Simulation summary

Formula & Symmetry & System & Method & Calculated band gap [eV] & experimental value \\
\hline
VH$_4$ & Cccm & - & rev-vdW-DF2 & 0.0 & - \\
Ga$_2$B$_2$As$_3$Sb & P3m1 & (10$\bar{1}$0) plane strained biaxially by -1% & HSE06 hybrid DFT & 0.0 & - \\
ScSbS & P4/nmm & - & DFT-LDA & 0.0 & - \\
Ag3Al5 & Cm & +1% biaxial strain in the (001) plane & HSE06 hybrid DFT & 0.0 & - \\
YFeB & P4/nmm & (001) plane strained biaxially by +3% & DFT (PBEsol) & 0.0 & - \\
MgCd$_2$Hg$_2$Se$_5$ & C2 & - & HSE06 hybrid DFT & 1.1 & - \\
In$_3$Ga$_4$BSb$_8$ & P3m1 & - & DFT (PBEsol) & 0.0 & - \\
BaCa2Zn2CdIn & R3m & - & HSE06 hybrid DFT & 0.0 & - \\
NaCdF3 & R3c & +2% uniaxial strain along [11-20], other dimensions held & DFT-LDA & 3.1 & - \\
Al$_6$C$_3$N$_2$ & R$\bar{3}$m & P = 6 GPa & r2SCAN meta-GGA & 0.0 & - \\
B1 AlN & - & uniaxially strained by -3% along [110], zero transverse strain & DFT-LDA & 4.5 & unstrained AlN (wurtzite, P63mc): band gap = 6.3 eV (298 K) \\
Fe$_3$PtNi$_4$ & C2/m & -4.5% (010) biaxial strain, out-of-plane dimension fixed & r2SCAN meta-GGA & 0.0 & - \\
NaLi$_2$InF$_6$ & R3 & - & GW (G0W0 from r²SCAN) & 9.5 & - \\
ZrSe$_2$ & R$\bar{3}$m & - & HSE06+D3(BJ) & 0.9 & ZrSe2 (P-3m1): band gap = 1.12 eV (single crystal, optical absorption) \\
TaIr$_2$In & P4/mmm & - & HSE06 hybrid DFT & 0.0 & - \\
MnBPb & P2$_1$/m & AFM ↑↑↓↓ & HSE06 hybrid DFT & 0.0 & - \\